Computed values

Zn2GeHfO6 [R3, rhombohedral], +1.6% biaxial (0001) strain at constant perpendicular cell length
functional: PET-OMat-S+D3(BJ) (machine-learned potential)
energy relative to the unstrained structure: 7.601 meV/atom
average in-plane stress (σxx + σyy)/2 (tensile > 0): 6.767 GPa

MoV2 [Fd-3m]
functional: PET-OMAD-S (machine-learned potential)
Voigt–Reuss–Hill shear modulus: 67.23 GPa
modulus of elasticity (Hill average): 182.5 GPa
elastic stiffness coefficient c11: 311.4 GPa
elastic stiffness coefficient c12: 163.4 GPa
elastic stiffness coefficient c44: 63.05 GPa
Hill-averaged Poisson ratio: 0.357

SnZnO2 [P4mm]
functional: HSE06@PBE
theoretical direct band gap: 2.528 eV

Cd3Y2Al3 [P-6m2]
functional: PET-OMat-S (machine-learned potential)
min. optical phonon freq. at Γ (imag. as negative): -96.28 cm-1

h-boron nitride
functional: LDA
atomic volume: 9 A^3/atom
lab value: volume = 9.04 Å³/atom (diffraction)

SnSi5C6 [P3m1, trigonal]
functional: PBE
E_f: 0.0 eV/atom

SnSi2O6 [C2, monoclinic]
functional: WC
E_f: -2.2 eV/atom

In4TeSe2S [Fmm2], -3% biaxial strain in the (001) plane
functional: r2SCAN
atomic volume: 28 A^3/atom